trigonal Sc$_{3}$GaAl$_{2}$N$_{6}$ (scandium gallium aluminum nitride) (P$\bar{3}$m1, No. 164), neutral antisite Ga on the Sc sublattice (site 2 of 2), 48-atom supercell, elemental reference states by N12 (remark: doubtful: it includes the strain energy of another functional's geometry) => formation energy 3.60 eV
rhombohedral La$_{2}$GeI$_{2}$ (R$\bar{3}$m, No. 166), Te-on-I substitution, x_Te = 7.14% by rev-vdW-DF2 => calculated widest DOS gap near the Fermi level E$_{F}$ 0.333 eV, calculated energy gap between occupied and unoccupied states 0.000 eV
Ca$_{2}$MnO$_{4}$ (dicalcium manganate), (010) surface slab, ≈14-Å-thick layer with the outermost Ca substituted by Pb, indices in the ordered crystal's lattice basis by DFT (r2SCAN) => ionisation energy 5.12 eV
tetragonal CdFe$_{2}$O$_{4}$ (cadmium ferrite) (I4$_{1}$/amd, No. 141), neutral interstitial O, 28-atom supercell, elemental reference states by r²SCAN+rVV10 => formation energy 1.38 eV
hexagonal Mo-Ru compound MoRu$_{2}$ (0001) (P6$_{3}$/mmc, No. 194), 13.0 Å thick film by DFT (LDA) => E$_{vac}$ − E$_{F}$ 4.98 eV
tetragonal W-Ir-Zn compound W$_{4}$Ir$_{5}$Zn (P4/mmm, No. 123) by BEEF-vdW => calculated energy gap 0.00 eV
rhombohedral La-Pd-Cu-Zn compound LaPdCuZn (R3m, No. 160), neutral Zn vacancy defect, 32-atom supercell, elemental reference states by hybrid DFT (HSE06) (remark: doubtful: it includes the strain energy of another functional's geometry) => formation energy 1.32 eV
monoclinic La$_{2}$Y$_{2}$Sc$_{2}$O$_{9}$ (lanthanum yttrium scandium oxide) (Cm, No. 8), Ti-on-Y substitution (5-fold site), on 1 of 4 sublattice sites by SOGGA => calculated widest DOS gap near the Fermi level E$_{F}$ 2.820 eV, calculated energy gap between occupied and unoccupied states 0.207 eV
tetragonal NaAg$_{2}$Cl$_{3}$ (sodium silver chloride) (I4/mmm, No. 139) by DFT (LDA) => calculated energy gap 1.11 eV
NaInTiF6 (P312), neutral F vacancy, 27-atom cell by RS-DDH => calculated energy gap between occupied and unoccupied states 3.171 eV, net spin magnetization integrated over the cell 1 μB, largest local spin magnetic moment μ$_{spin}$ 0.740 μB
orthorhombic FeAl (iron monoaluminide) (Imma, No. 74), (110) face, 9.6 Å thick film by DFT (LDA) => calculated energy gap 0.00 eV; vs experiment: bulk FeAl (Pm-3m): band gap 0 eV (metallic, no gap)
tetragonal WMoGe$_{2}$Si$_{2}$ (110) (P4/mmm, No. 123), 9.2 Å thick film by DFT (r2SCAN) => E$_{vac}$ − E$_{F}$ 4.30 eV
tetragonal Sr-Ru-Ir-Ga compound SrRuIrGa$_{2}$ (100) (I$\bar{4}$m2, No. 119), 12.7 Å thick film by hybrid DFT (HSE06) => density of states within about 0.2 eV of the Fermi energy 0.422 states/eV per atom
orthorhombic Hf-Zr-Rh compound Hf$_{2}$Zr$_{3}$Rh$_{3}$ (010) (Immm, No. 71), 11.7 Å thick film by hybrid DFT (HSE06) => density of states within about 0.2 eV of the Fermi energy 0.628 states/eV per atom
trigonal Hf$_{3}$NbAl$_{2}$C$_{2}$ (hafnium niobium aluminum carbide) (P3m1, No. 156), neutral Hf vacancy defect (site 3 of 3), supercell of 32 atoms by rMS-RPBEl => density of states within about 0.4 eV of the Fermi energy 0.490 states/eV per atom
monoclinic Pb$_{6}$S$_{2}$SeTe$_{3}$ (C2, No. 5), neutral interstitial Te, 36-atom supercell, elemental reference states by DFT (r2SCAN) => formation energy 2.10 eV
trigonal Ta-Sn compound TaSn$_{2}$ (P3$_{2}$12, No. 153), As-on-Sn substitution, on 1 of 18 sublattice sites by PET-OMat-S (machine-learned potential) => energy of substitution -0.12 eV
rhombohedral Li$_{5}$HF$_{4}$ (R$\bar{3}$m, No. 166), neutral Li vacancy defect (site 2 of 3), 40-atom supercell, elemental reference states by DFT (r2SCAN) => formation energy 4.14 eV
monoclinic La-Y-Ni compound La$_{3}$YNi$_{8}$ (Cm, No. 8), neutral Ni vacancy defect (site 4 of 4), supercell of 36 atoms by DFT (r2SCAN) => density of states within about 0.4 eV of the Fermi energy 0.661 states/eV per atom
tetragonal CsIF (001) (I4/mmm, No. 139), 10.5 Å thick film by hybrid DFT (HSE06) => E$_{vac}$ − E$_{F}$ 6.26 eV
hexagonal Sr-Cu-Al compound Sr$_{2}$Cu$_{3}$Al$_{6}$ (10$\bar{1}$0) (P$\bar{6}$2m, No. 189), 6.7 Å thick film by DFT (r2SCAN) => average nearest-neighbor distance 2.570 Å, slab thickness between the outermost nuclei 4.694 Å, shortest interatomic distance d$_{min}$ 2.336 Å
Ca3Mg2Ag (C2/m), neutral B interstitial, 36-atom cell, from the pure elements by hybrid DFT (HSE06) (remark: doubtful: it includes the strain energy of another functional's geometry) => formation energy 1.50 eV
rhombohedral Mg-Au-In compound Mg$_{4}$Au$_{2}$In (R$\bar{3}$m, No. 166) by DFT (PBEsol) => lowest Γ-point phonon frequency excluding acoustic modes (imaginary reported as negative) 53.12 cm⁻¹
monoclinic Pd$_{2}$AsSe (001) (P2$_{1}$/c, No. 14), 5.7 Å thick film by hybrid DFT (HSE06) (remark: doubtful: it includes the strain energy of another functional's geometry) => E$_{surf}$ 0.67 J/m^2